Simulation summary

- tetragonal VRh2Ni [P4/mmm]: GAM volume 13.1 Å³/atom
- orthorhombic Nb3Mo5 [Cmmm]: rev-vdW-DF2 volume 16.3 Å³/atom
- tetragonal CsRbGeBr4 [I4mm], (110) plane strained biaxially by -2%: r²SCAN+D3(BJ)-ATM volume 36.4 Å³/atom
- monoclinic CaSnTe2 [C2/m]: SCAN volume 32.3 Å³/atom
- Hf8AlPb3 [P422]: PET-OMat-S (machine-learned potential) volume 22.8 Å³/atom
- tetragonal BeZnGe2As4 [I-4], [110] axis strained uniaxially by -0.5%: HSE06 hybrid DFT volume 21.1 Å³/atom
- cubic Mn2PtSn [F-43m]: DFT (PBEsol) (remark: not the ground state) volume 14.5 Å³/atom
- Sr4ZnCdBi4 [Cm]: MACE-MPA-0 (machine-learned potential) volume 34.8 Å³/atom
- L12 TiPt3 [Pm-3m], at 8 GPa: HISS+SOC volume 14.4 Å³/atom; vs measured: TiPt3 (Pm-3m) at ambient pressure: volume = 14.80 Å³/atom (diffraction)
- cubic CrFeCoPb [F-43m]: PET-OMat-S (machine-learned potential) volume 14.3 Å³/atom
- trigonal Sr2MgS3 [P-3m1]: HSE06 hybrid DFT volume 23.9 Å³/atom
- MnCu8 [I4/mmm]: DFT (PBEsol) (remark: not the ground state) volume 11.6 Å³/atom
- cubic KBa2O6I [Fm-3m]: SevenNet-l3i5 (machine-learned potential) volume 16.8 Å³/atom
- orthorhombic KNa2H2F [Amm2]: r²SCAN+D4 volume 15.8 Å³/atom
- tetragonal Ga2Se2Te [I4_1md], [001] axis strained uniaxially by +1%: r2SCAN meta-GGA volume 29.4 Å³/atom; vs measured: unstrained Ga2Se2Te (I41md): volume = 28.26 Å³/atom (diffraction)
- rhombohedral Sn2O3 [R-3]: DFT-LDA (remark: doubtful: it relaxed to a cell whose proportions differ from the given one's by over 8%) volume 16.1 Å³/atom